Computed values

## BiSb (P2/m), 1 + 1 superlattice
PET-MAD-S 1.6 (machine-learned potential) results
volume: 34.5 Å³ per atom

## indium monotelluride, freestanding sheet, 2L, θ = 180°, Te atop Te
PBE+D3(BJ) results
binding energy of the two layers: 0.176 J/m²

## Ga₃AlP₂SbAs (Pm), (2+2) SL
r²SCAN results
hole mass (harmonic mean over directions): 0.228 m_e

## CsRbCa₂Y₂Te₆ (Amm2), (1+1) SL
PBE results
formation energy: -1.34 eV per atom

## HfNb2TiSi8 (Amm2)
PBEsol results
lattice constant a: 7.189 Å
lattice constant b: 3.565 Å
lattice constant c: 13.85 Å
density: 5.959 g/cm³
mean distance to the nearest neighbour: 2.510 Å
mean distance from Nb to its 10 nearest neighbours: 2.703 Å

## tungsten sulfoselenide (P-6m2), (4+4) SL
GFN1-xTB (tight binding) results
volume: 17.9 Å³ per atom

## BiSbSeTe₂, freestanding sheet, two monolayers in the same orientation, tellurium above tellurium
r2SCAN+rVV10 results
calculated band gap: 0.76 eV

## strontium selenite (P2₁/m)
r²SCAN results
volume: 15.3 Å³ per atom
experimental value: volume = 15.29 Å³/atom (295 K, diffraction)